First-principles data

With r2SCAN meta-GGA, we obtain for LaYSeP (space group R3m) an average volume per atom of 26 A^3/atom.
Calculations on trigonal SrGaPO (space group P3m1) with PET-MAD-S 1.6 (machine-learned potential) yield an average volume per atom of 19 A^3/atom.
With r2SCAN meta-GGA, we obtain for tetragonal Mo₂Ge (space group I4/mcm) an average volume per atom of 15 A^3/atom.
With r2SCAN meta-GGA, we obtain for tetragonal LaHf₂Ni (space group P4/mmm) an average volume per atom of 21 A^3/atom.
With PET-MAD-S 1.6 (machine-learned potential), we obtain for CaMg2PAs (space group P3m1) an average volume per atom of 22 A^3/atom.
Calculations on monoclinic Ge₇C (space group Cm) with vdW-DF3-opt1 yield an average volume per atom of 20 A^3/atom.
With DFT (PBEsol), we obtain for CrVO4-type GaPO₄ an average volume per atom of 10 A^3/atom. As measured, GaPO4 (P3121) has a volume of 12.74 Å³/atom (293 K, diffraction).
With MACE-MPA-0 (machine-learned potential), we obtain for trigonal AgAlSe₂ (space group P3m1) (uniaxial [11̄00] strain of +0.5%) an average volume per atom of 22 A^3/atom. As measured, unstrained AgAlSe2 (I-42d) has a volume of 23.83 Å³/atom (diffraction).
Calculations on RuSi (space group C2/m) with DFT-LDA yield an average volume per atom of 14 A^3/atom.
With optPBE-vdW, we obtain for tetragonal ordered Rb₀.₅K₁.₅O (space group P4̄m2) an average volume per atom of 24 A^3/atom.
With r2SCAN meta-GGA, we obtain for tetragonal Ca₂Rh (space group I4/mmm) an average volume per atom of 27 A^3/atom.
Calculations on orthorhombic GdYMn₂Fe₂Si₄ (space group C222) with DFT (PBEsol) yield an average volume per atom of 15 A^3/atom.
Calculations on CaGeP2 (space group I-42d) with DFT (PBEsol) yield an average volume per atom of 22 A^3/atom.
Calculations on trigonal CaScCu₂Ga₂ (space group P3̄m1) with HSE12 yield an average volume per atom of 19 A^3/atom.
Calculations on tetragonal TiPd₂ (space group I4/mmm) with vdW-DF2 yield an average volume per atom of 17 A^3/atom.
With PET-OMAD-S (machine-learned potential), we obtain for trigonal MgZn₂S₃ (space group P3m1) an average volume per atom of 20 A^3/atom.